Simulation summary

* tetragonal BiScZr (space group I4/mmm): r²SCAN+SOC volume 24.2 Å³/atom
* cubic AlNi₂V (space group Fm3̄m): GGA-PBEsol electronic DOS in a window of about ±0.2 eV centered on the Fermi energy 0.966 states/eV per atom, mean Fermi velocity ⟨v_F⟩ 2.314 10⁵ m/s
* BaRh2Sb2 (space group I4/mmm): SevenNet-l3i5 (machine-learned potential) (remark: doubtful: it relaxed to a cell whose proportions differ from the given one's by over 8%) G_VRH 13.25 GPa, E_VRH 36.99 GPa, elastic stiffness constant C11 105.2 GPa, elastic stiffness constant C12 42.23 GPa, elastic stiffness constant C13 53.56 GPa, elastic stiffness constant C33 56.13 GPa
* tetragonal AgAl₄Cu (space group P4/mcc): PET-MAD-S 1.6 (machine-learned potential) elastic stiffness constant C44 1.18 GPa, VRH Poisson's ratio 0.439
* trigonal LaMgNi₂P₂ (space group P3̄m1), biaxial ε_∥ = -1%, (112̄0) plane: GGA-PBEsol lowest ω_opt(Γ) (< 0 if imaginary) 122.8 1/cm
* tetragonal AlNbPd₂ (space group P4/mmm): r²SCAN lowest ω_opt(Γ) (< 0 if imaginary) 114.8 1/cm
* tetragonal HfSi₂V₂Zr (space group I4mm): GGA-PBEsol heat of formation -0.78 eV per atom
* orthorhombic B₄Ta₂TiZr (space group Pmm2): r²SCAN heat of formation -0.84 eV per atom
* rhombohedral Ru₃Sb₂Ti₂ (space group R3m): DD-PBE0 calculated smallest valence-to-conduction band gap at the same k-point 1.093 eV
* Cu3N (space group Pm-3m): HISS calculated smallest valence-to-conduction band gap at the same k-point 2.020 eV [measured: Cu3N (Pm-3m): smallest direct gap = 1.79 eV (direct Tauc gap, N-rich film sputtered in pure N2 at 3.5 Pa, surface oxidised, transmission)]
* cubic Ba₂InO₆Os (space group Fm3̄m): MACE-MPA-0 (machine-learned potential) (remark: not the ground state) lowest ω_opt(Γ) (< 0 if imaginary) -32.94 1/cm
* orthorhombic ReTi₂V₉ (space group Cmmm), biaxial ε_∥ = +1%, (010) plane: r²SCAN (remark: without LO-TO splitting) highest phonon wavenumber at q = 0 (without LO–TO splitting) 272 1/cm
* tetragonal Si₂TaZr₂ (space group P4/mbm): vdW-DF-cx volume 17.4 Å³/atom
* cubic boron nitride (BN) (space group F4̄3m), -1% [111] uniaxial strain: r²SCAN a-axis lattice constant 3.603 Å, density ρ 3.524 g/cm³, average nearest-neighbor distance ⟨d_NN⟩ 1.550 Å, minimum distance from N to its nearest neighbors 1.550 Å, maximum first-shell bond length around nitrogen 1.564 Å, average lateral strain 0.076 % [measured: unstrained BN (c-BN, diamond-like, F-43m): density = 3.43 g/cm³; unstrained BN (cubic, F-43m): a = 3.62 Å]
* Ba2SrCa3Mg6 (space group C2/m): r²SCAN volume 35.6 Å³/atom
* γ-InSe (space group R3m): DD-RSH-CAM calculated bandgap energy 1.48 eV [measured: band gap = 1.32 eV (rhombohedral, indirect)]
* R-niobium pentoxide (space group C2/m), sheared by +1.8% between the [010] and [001] axes: r²SCAN lowest ω_opt(Γ) (< 0 if imaginary) 125.2 1/cm, mean electronic dielectric constant ε_∞ 4.715, directionally averaged long-wavelength refractive index 2.171 [measured: unstrained Nb2O5 (B, C2/c): refractive index = 2.64 (at 632.8 nm)]
* tetragonal Hg₄MgSe₄Te (space group I4̄m2): HSE calculated bandgap energy 0.23 eV
* orthorhombic CoFeNi₄Pt₂ (space group C222): r²SCAN+rVV10 electronic DOS in a window of about ±0.4 eV centered on the Fermi energy 0.787 states/eV per atom, spin polarization ratio near the Fermi energy -65.06 %, largest local magnetic moment (spin contribution) 3.311 Bohr magnetons
* Cu7Co (space group Fm-3m): GGA-PBEsol (remark: not the ground state; without LO-TO splitting) highest phonon wavenumber at q = 0 (without LO–TO splitting) 275 1/cm
* tetragonal NiPdSn₂ (space group P4/mmm): GGA-PBEsol B_0 122 GPa
* rhombohedral Cl₆KPb₂Tl (space group R3): HSE calculated bandgap energy 3.84 eV
* monoclinic tellurium dioxide (TeO₂) (space group C2): BEEF-vdW (remark: doubtful: it relaxed to a cell whose proportions differ from the given one's by over 8%) volume 17.3 Å³/atom [measured: TeO2 (P41212): volume = 14.70 Å³/atom (diffraction)]
* rhombohedral N₉Sb (space group R3̄), under 8 GPa: r²SCAN+D3(BJ) a-axis lattice constant 6.783 Å, lattice constant c 17.48 Å, density ρ 3.545 g/cm³, average nearest-neighbor distance ⟨d_NN⟩ 1.258 Å, minimum distance from Sb to its nearest neighbors 2.180 Å, maximum first-shell bond length around antimony 2.180 Å
* orthorhombic Al₃NbTi₂ (space group Cmmm): optB86b-vdW (remark: doubtful: the average over energy may be far from the value at the Fermi level itself, and can even change the other way) electronic DOS in a window of about ±0.2 eV centered on the Fermi energy 0.699 states/eV per atom
* Pt4ZrS5Se5 (space group P3m1): rVV10 electronic DOS in a window of about ±0.4 eV centered on the Fermi energy 0.216 states/eV per atom
* trigonal BrSbTe (space group P3m1), constrained to the TeAsBr lattice: HSE06+D3(BJ) calculated bandgap energy 0.25 eV
* CdGa2O4 (space group P-42m), -1.2% biaxial strain in the (001) plane: r²SCAN ε_⊥ (normal to the (001) plane) 1.125 %
* orthorhombic Ca₄F₄SeTe (space group Cmmm): PET-MAD-S 1.6+D3(BJ) (machine-learned potential) transverse acoustic velocity v_T in polycrystalline form 2.944 km s⁻¹, θ_D from the mean sound velocity 369.4 K
* monoclinic Mo₅Sc (space group C2/m), (001) biaxial strain, ε_∥ = +1.5%, ε_⊥ = 0: r²SCAN electronic DOS in a window of about ±0.2 eV centered on the Fermi energy 0.670 states/eV per atom, strain energy 10.95 meV per atom, mean in-plane normal stress in the tension-positive convention 6.910 GPa
* rhombohedral NiPdSi₄ (space group R3̄m): GGA-PBEsol electronic DOS in a window of about ±0.2 eV centered on the Fermi energy 0.334 states/eV per atom, G_VRH 22.06 GPa, E_VRH 63.08 GPa, elastic stiffness constant C11 195.7 GPa, elastic stiffness constant C12 133.0 GPa, elastic stiffness constant C13 120.3 GPa
* tetragonal Cd₂CuTi₂Zr (space group I4/mmm): r²SCAN volume 18.2 Å³/atom